First-principles data

- Zn$_2$Cd$_2$La (I4/mmm): DFT (r2SCAN) calculated band gap 0.00 eV
- elpasolite AlKCs$_2$F$_6$: hybrid DFT (HSE06) calculated band gap 9.41 eV
- gallium monochloride (Cmcm): r2SCAN+D4 calculated band gap 1.51 eV
- Na5LiB2P4 (P-1): hybrid DFT (HSE06) calculated band gap 2.86 eV
- ZnSe$_2$S (Ama2): DFT (r2SCAN) calculated band gap 1.16 eV
- IrSiP (Pmn21): hybrid DFT (HSE06) calculated band gap 0.47 eV
- CaMn2Sb2 (P-3m1): hybrid DFT (HSE06) calculated band gap 0.87 eV
- WY$_6$O$_{12}$ (R$\bar{3}$): hybrid DFT (HSE06) calculated band gap 4.70 eV
- NaB$_5$C (I4/mmm): GW (G0W0@r2SCAN) calculated band gap 2.28 eV
- potassium metaborate (R$\bar{3}$c): hybrid DFT (HSE06) calculated band gap 6.11 eV
- LiTaN2 (R-3m): hybrid DFT (HSE06) calculated band gap 2.04 eV
- PtBa (Cmcm): DFT (r2SCAN) calculated band gap 0.00 eV
- Ga$_2$ZnP$_4$ (C2/c): hybrid DFT (HSE06) calculated band gap 1.24 eV
- In$_5$Sb (P6/mmm): r2SCAN+rVV10 calculated band gap 0.00 eV
- Sb$_2$SiP$_2$O$_{12}$Te (P2$_1$/m): hybrid DFT (HSE06) calculated band gap 3.63 eV
- sulvanite copper niobium selenide: hybrid DFT (HSE06) calculated band gap 2.16 eV [lab value: band gap = 2.17 eV (powder, diffuse reflectance edge)]
- RuOCl$_2$ (Immm): hybrid DFT (HSE06) calculated band gap 2.14 eV
- Mo$_2$RbSbO$_8$ (P2/c): DD-r2SCANH with spin-orbit coupling calculated band gap 4.85 eV
- phosphorus oxynitride (P222$_1$): hybrid DFT (HSE06) calculated band gap 6.88 eV
- Zn$_4$Hg$_3$Ca$_4$F$_{18}$ (P$\bar{1}$): DD-r2SCANH with spin-orbit coupling calculated band gap 4.51 eV
- β1-ThK$_2$F$_6$: hybrid DFT (HSE06) calculated band gap 8.99 eV
- MnP-type ruthenium arsenide: r2SCAN+rVV10 calculated band gap 0.00 eV
- W2ReOs4BeB2 (P4/mbm): DFT (r2SCAN) calculated band gap 0.00 eV
- PbRb$_2$GeBr$_6$ (Pc): hybrid DFT (HSE06) calculated band gap 2.48 eV
- NbO$_3$CN (Pc): rev-vdW-DF2 calculated band gap 2.20 eV
- cubic Ra2YSbO6 (Fm-3m, no. 225): hybrid DFT (HSE06) calculated band gap 5.44 eV
- CrVB$_4$ (R3m): DFT-PBEsol calculated band gap 0.00 eV
- LuI$_2$Br (C2): hybrid DFT (HSE06) calculated band gap 3.99 eV
- cesium cyanate (P4mm): hybrid DFT (HSE06) calculated band gap 5.55 eV
- CuPtBa$_2$ (P6$_3$/mmc): DFT-PBEsol calculated band gap 0.00 eV
- PbGeF$_6$ (R$\bar{3}$m): DFT (r2SCAN) calculated band gap 6.17 eV
- Au$_3$AcBa$_2$Si$_3$ (P$\bar{6}$m2): r2SCAN+rVV10 calculated band gap 0.00 eV